| formula | space group | functional | remark | result | expt. |
|---|---|---|---|---|---|
| Ni<sub>4</sub>SnSi<sub>3</sub> | R3 | MACE-MPA-0 (machine-learned potential) | - | elastic stiffness c44 11.30 GPa | - |
| alpha-GeTe | R3m | PET-OMAD-S (machine-learned potential) | - | elastic stiffness c44 41.28 GPa; Hill-averaged Poisson ratio 0.221; polycrystalline longitudinal sound velocity 3.471 km s⁻¹; isotropic aggregate V<sub>S</sub> 2.079 km s⁻¹; Debye characteristic temperature from elastic data 230.8 K | Poisson's ratio 0.27 (resonant ultrasound spectroscopy at room temperature), longitudinal speed of sound 3.3 km/s (polycrystal, resonant ultrasound spectroscopy), transverse speed of sound 1.8 km/s (polycrystal, resonant ultrasound spectroscopy), Debye temperature 205 K (trigonal, distorted NaCl, calorimetric, three-dimensional Debye fit, 50 K to room temperature) |
| EuSrVO4 | I4mm, tetragonal | PET-OMat-S (machine-learned potential) | - | elastic stiffness c44 68.73 GPa | - |
| InAlSe<sub>3</sub> | R32 | SevenNet-l3i5 (machine-learned potential) | - | elastic stiffness c44 13.20 GPa; Hill-averaged Poisson ratio 0.372; polycrystalline longitudinal sound velocity 4.108 km s⁻¹; isotropic aggregate V<sub>S</sub> 1.855 km s⁻¹; Debye characteristic temperature from elastic data 216.3 K | - |
| GeSiS4 | I-4 | SevenNet-l3i5 (machine-learned potential) | - | elastic stiffness c44 21.12 GPa; Hill-averaged Poisson ratio 0.223; polycrystalline longitudinal sound velocity 3.841 km s⁻¹; isotropic aggregate V<sub>S</sub> 2.294 km s⁻¹; Debye characteristic temperature from elastic data 260.9 K | - |
| ScAlN2 | P4/mmm | SevenNet-l3i5 (machine-learned potential) | - | elastic stiffness c44 169.2 GPa; Hill-averaged Poisson ratio 0.237; polycrystalline longitudinal sound velocity 9.969 km s⁻¹; isotropic aggregate V<sub>S</sub> 5.854 km s⁻¹; Debye characteristic temperature from elastic data 890.9 K | - |
| HgCdSeTe | R3m | PBE | doubtful | elastic stiffness c44 11.50 GPa; Hill-averaged Poisson ratio 0.351; polycrystalline longitudinal sound velocity 2.926 km s⁻¹; isotropic aggregate V<sub>S</sub> 1.403 km s⁻¹; Debye characteristic temperature from elastic data 146.1 K | - |
| Ge9Si | R3m | GFN1-xTB (tight binding) | - | elastic stiffness c44 31.12 GPa; Hill-averaged Poisson ratio 0.286; calculated Vickers hardness (empirical relation) 5.215 GPa; polycrystalline longitudinal sound velocity 4.959 km s⁻¹; isotropic aggregate V<sub>S</sub> 2.713 km s⁻¹; Debye characteristic temperature from elastic data 311.7 K | - |
| MgZn<sub>2</sub>Se<sub>3</sub> | P3m1 | MACE-MPA-0 (machine-learned potential) | - | elastic stiffness c44 18.59 GPa | - |
| CrTaC2 | P4/mmm | MACE-MPA-0 (machine-learned potential) | - | elastic stiffness c44 127.5 GPa; Hill-averaged Poisson ratio 0.277; polycrystalline longitudinal sound velocity 6.805 km s⁻¹; isotropic aggregate V<sub>S</sub> 3.783 km s⁻¹; Debye characteristic temperature from elastic data 581.9 K | - |
| TaRu3 | Pm-3m | PBE | - | elastic stiffness c44 172.4 GPa; Hill-averaged Poisson ratio 0.298; polycrystalline longitudinal sound velocity 5.774 km s⁻¹; isotropic aggregate V<sub>S</sub> 3.099 km s⁻¹; Debye characteristic temperature from elastic data 419.7 K | - |
| Li2VNbO6 | R3 | SevenNet-0 (machine-learned potential) | - | elastic stiffness c44 14.71 GPa; Hill-averaged Poisson ratio 0.402; polycrystalline longitudinal sound velocity 5.306 km s⁻¹; isotropic aggregate V<sub>S</sub> 2.152 km s⁻¹; Debye characteristic temperature from elastic data 331.1 K | - |
| HfTiN<sub>2</sub> | P-3m1 | PET-OMat-S (machine-learned potential) | - | elastic stiffness c44 101.9 GPa; Hill-averaged Poisson ratio 0.273; polycrystalline longitudinal sound velocity 6.478 km s⁻¹; isotropic aggregate V<sub>S</sub> 3.622 km s⁻¹; Debye characteristic temperature from elastic data 537.4 K | - |
| InH2F | P4/mmm | PET-MAD-S 1.6 (machine-learned potential) | - | elastic stiffness c44 9.43 GPa; Hill-averaged Poisson ratio 0.314; polycrystalline longitudinal sound velocity 5.178 km s⁻¹; isotropic aggregate V<sub>S</sub> 2.694 km s⁻¹; Debye characteristic temperature from elastic data 363.8 K | - |
| Fe<sub>2</sub>Pt<sub>3</sub>Pd<sub>3</sub> | P4mm | MACE-MPA-0 (machine-learned potential) | - | elastic stiffness c44 116.1 GPa; Hill-averaged Poisson ratio 0.310; polycrystalline longitudinal sound velocity 4.796 km s⁻¹; isotropic aggregate V<sub>S</sub> 2.514 km s⁻¹; Debye characteristic temperature from elastic data 340.2 K | - |
| Mn<sub>2</sub>SeTe | P-6m2 | PET-OMat-S (machine-learned potential) | - | elastic stiffness c44 21.31 GPa | - |